Simulation summary

[r2SCAN] GaSeO (space group P1) (remark: doubtful: the k-mesh, or the interpolation on it, may be too coarse): Voigt–Reuss–Hill shear modulus = 24.63 GPa, E_VRH = 65.81 GPa
[PBEsol] ordered Mg0.5Zn0.5TeO4 (space group P2, monoclinic): Voigt–Reuss–Hill shear modulus = 69.97 GPa, E_VRH = 179.7 GPa, VRH Poisson's ratio = 0.284, isotropic aggregate V_P = 6.285 km/s, isotropic aggregate V_S = 3.453 km/s, Debye temperature (elastic) = 513.0 K
[PBEsol] RuAgF6 (space group P-31c, trigonal): Voigt–Reuss–Hill shear modulus = 6.97 GPa, E_VRH = 17.50 GPa, elastic constant C11 = 17.66 GPa, elastic constant C12 = 5.65 GPa, elastic constant C13 = 9.55 GPa, elastic constant C33 = 26.95 GPa
[r2SCAN] cadmium selenide (CdSe) (space group P63/mmc, hexagonal): Voigt–Reuss–Hill shear modulus = 13.54 GPa, E_VRH = 38.18 GPa, elastic constant C11 = 95.00 GPa, elastic constant C12 = 60.19 GPa, elastic constant C13 = 49.91 GPa; vs experiment: CdSe (P63mc): shear modulus 15.29 GPa (polycrystal, 295 K, from pulse-echo speeds of sound), Young's modulus 50 GPa
[LDA] Rb3RhH6 (space group Fm-3m, cubic): Voigt–Reuss–Hill shear modulus = 17.31 GPa, E_VRH = 43.42 GPa, elastic constant C11 = 61.18 GPa, elastic constant C12 = 13.52 GPa, elastic constant C44 = 13.95 GPa
[MACE-MPA-0 (machine-learned potential)] Fe6PtPdIr2 (space group P4mm, tetragonal) (remark: not the ground state): Voigt–Reuss–Hill shear modulus = 78.92 GPa, E_VRH = 205.9 GPa, elastic constant C11 = 288.0 GPa, elastic constant C12 = 65.81 GPa, elastic constant C13 = 162.2 GPa, elastic constant C33 = 236.3 GPa
[r2SCAN] Si3Bi4 (space group P-43m, cubic): Voigt–Reuss–Hill shear modulus = 20.44 GPa, E_VRH = 52.84 GPa, elastic constant C11 = 63.58 GPa, elastic constant C12 = 31.82 GPa, elastic constant C44 = 24.21 GPa
[SevenNet-0 (machine-learned potential)] La2Pt5Si2 (space group P4/mmm): Voigt–Reuss–Hill shear modulus = 27.35 GPa, E_VRH = 76.76 GPa, elastic constant C11 = 157.2 GPa, elastic constant C12 = 103.1 GPa, elastic constant C13 = 124.8 GPa, elastic constant C33 = 192.0 GPa
[rev-vdW-DF2] As2S2Se (space group R-3m, rhombohedral): Voigt–Reuss–Hill shear modulus = 27.91 GPa, E_VRH = 68.48 GPa, elastic constant C11 = 117.0 GPa, elastic constant C12 = 33.37 GPa, elastic constant C13 = 21.10 GPa
[SevenNet-0 (machine-learned potential)] Ta2Au9Ni (space group P4/mmm, tetragonal): Voigt–Reuss–Hill shear modulus = 8.86 GPa, E_VRH = 26.09 GPa, elastic constant C11 = 170.7 GPa, elastic constant C12 = 156.2 GPa, elastic constant C13 = 147.7 GPa, elastic constant C33 = 167.3 GPa
[PET-OMAD-S (machine-learned potential)] ordered Cd0.8Hg0.2S0.2Te0.8 (space group R3m, rhombohedral): Voigt–Reuss–Hill shear modulus = 13.10 GPa, E_VRH = 35.59 GPa, elastic constant C11 = 62.91 GPa, elastic constant C12 = 31.61 GPa, elastic constant C13 = 30.42 GPa, elastic constant C33 = 67.11 GPa
[SevenNet-l3i5 (machine-learned potential)] CoPt3Fe4 (space group C2/m): Voigt–Reuss–Hill shear modulus = 51.30 GPa, E_VRH = 142.0 GPa, VRH Poisson's ratio = 0.384, isotropic aggregate V_P = 4.499 km/s, isotropic aggregate V_S = 1.955 km/s, Debye temperature (elastic) = 276.7 K
[PBEsol] InCuSc2O4 (space group P-6m2): Voigt–Reuss–Hill shear modulus = 52.01 GPa, E_VRH = 138.1 GPa, elastic constant C11 = 211.9 GPa, elastic constant C12 = 71.31 GPa, elastic constant C13 = 79.44 GPa, elastic constant C33 = 350.2 GPa
[LDA] YAgO2 (space group R-3m, rhombohedral): Voigt–Reuss–Hill shear modulus = 30.77 GPa, E_VRH = 85.24 GPa, elastic constant C11 = 179.5 GPa, elastic constant C12 = 68.29 GPa, elastic constant C13 = 91.03 GPa
[r2SCAN] Pt5ZnSi (space group P4/mmm, tetragonal): Voigt–Reuss–Hill shear modulus = 79.44 GPa, E_VRH = 213.5 GPa, elastic constant C11 = 313.1 GPa, elastic constant C12 = 208.8 GPa, elastic constant C13 = 175.5 GPa, elastic constant C33 = 304.8 GPa
[optB88-vdW] germanium phosphide (GeP) (space group P-3m1, trigonal): Voigt–Reuss–Hill shear modulus = 30.71 GPa, E_VRH = 72.12 GPa, elastic constant C11 = 131.0 GPa, elastic constant C12 = 30.05 GPa, elastic constant C13 = 22.28 GPa, elastic constant C33 = 25.44 GPa